We ran HSE06 on ScAl$_{2}$BN$_{4}$ (P3m1, #156) and found that its calculated lowest direct bandgap is 3.492 eV.
We ran GW (G0W0 from PBE) on cubic perovskite lanthanum aluminum oxide and found that its calculated lowest direct bandgap is 4.761 eV. Experiment gives LaAlO3 (perovskite, R-3c) a band gap of 5.6 eV.
We ran PBEsol on BaSrZrSnO$_{6}$ (F$\bar{4}$3m, #216) and found that its calculated lowest direct bandgap is 4.307 eV.
When sodium lutetium sulfide (R$\bar{3}$m, #166) is calculated with r2SCAN, the calculated lowest direct bandgap is 3.677 eV.
When K$_{2}$Na$_{2}$OBr$_{2}$ (I4/mmm, #139) is calculated with AM05, the calculated lowest direct bandgap is 1.293 eV.
When the potassium bismuth chloride K$_{3}$BiCl$_{6}$ (Fm$\bar{3}$m, #225) is calculated with GLLB-SC, the calculated lowest direct bandgap is 6.385 eV.
When NaI (Fm-3m) (at 4 GPa) is calculated with MS2, the calculated lowest direct bandgap is 5.071 eV. In the lab, NaI (Fm-3m) at ambient pressure shows a band gap of 5.89 eV.
When HfPbO4 (P-4m2) (at 5 GPa) is calculated with GW (G0W0 from PBE), the calculated lowest direct bandgap is 1.330 eV.
We ran HSE06@PBE on Na2Si2O5 (Ccc2) (+1% biaxial strain in the (001) plane, other dimensions held) and found that its calculated lowest direct bandgap is 6.298 eV.
We ran r2SCAN on zinc-blende MgSe (F-43m) and found that its calculated lowest direct bandgap is 3.341 eV. Experiment gives MgSe (F-43m) a band gap of 4.0 eV (zincblende).
We ran HSE03 on a sheet of HfSSe and found that its calculated lowest direct bandgap is 1.591 eV.
We ran HSE06@PBE on GeSi3O8 (P3) (at 6 GPa) and found that its calculated lowest direct bandgap is 7.023 eV.
We ran LDA on lanthanum oxyselenide (P$\bar{3}$m1, #164) and found that its calculated lowest direct bandgap is 2.416 eV.
When HfZrO4 (Pmmn) (+6.75% shear strain between [100] and [001]) is calculated with GW (G0W0 from PBE), the calculated lowest direct bandgap is 5.896 eV.
We ran GFN1-xTB (tight binding) on 3R-MoSe2 (R3m) (+1% biaxial strain in the (0001) plane, other dimensions held) (remark: doubtful: it relaxed to a cell whose proportions differ from the given one's by over 8%) and found that its calculated lowest direct bandgap is 1.112 eV. Measurements on unstrained MoSe2 (2H, P63/mmc) find a smallest direct gap of 1.6 eV.
When magnesium cobaltite (Pmmn, #59) is calculated with r2SCAN, the calculated lowest direct bandgap is 1.472 eV.
We ran HSE06@PBE on CaAl2Si2-type BaCd2As2 (P-3m1) and found that its calculated lowest direct bandgap is 0.699 eV. Experiment gives it a band gap of 0.73 eV (powder, photoluminescence).
We ran PBE0@PBE on Mg2GeSiN4 (P21) (-1% biaxial strain in the (010) plane) and found that its calculated lowest direct bandgap is 5.836 eV.
We ran HSE06@PBE on magnesium silicon nitride (R$\bar{3}$m, #166) and found that its calculated lowest direct bandgap is 6.664 eV. When MgSiN2 (Pna21) is measured, the smallest direct gap is 6.35 eV (film, optical transmittance).
When rutile titania (uniaxially strained by +1% along [100]) is calculated with PBEsol, the calculated lowest direct bandgap is 1.848 eV. Measurements on unstrained TiO2 (rutile, P42/mnm) find a smallest direct gap of 3.2 eV.
We ran HSE06 on Sc3AlN4 (P-6m2) and found that its calculated lowest direct bandgap is 2.951 eV.
When Rb$_{2}$GeS$_{3}$ (C2/m, #12) ((001) in-plane biaxial strain of +3%) is calculated with HSE06@PBE, the calculated lowest direct bandgap is 3.444 eV.
When alpha-cristobalite SiO2 (P41212) is calculated with PBE, the calculated lowest direct bandgap is 6.069 eV. In the lab, SiO2 (P42/mnm) shows an optical gap of 8.75 eV (single crystal, 290 K, optical absorption threshold).
We ran HSE06@PBE on the lutetium gallium oxide LuGaO$_{3}$ (P6$_{3}$/mmc, #194) and found that its calculated lowest direct bandgap is 4.741 eV.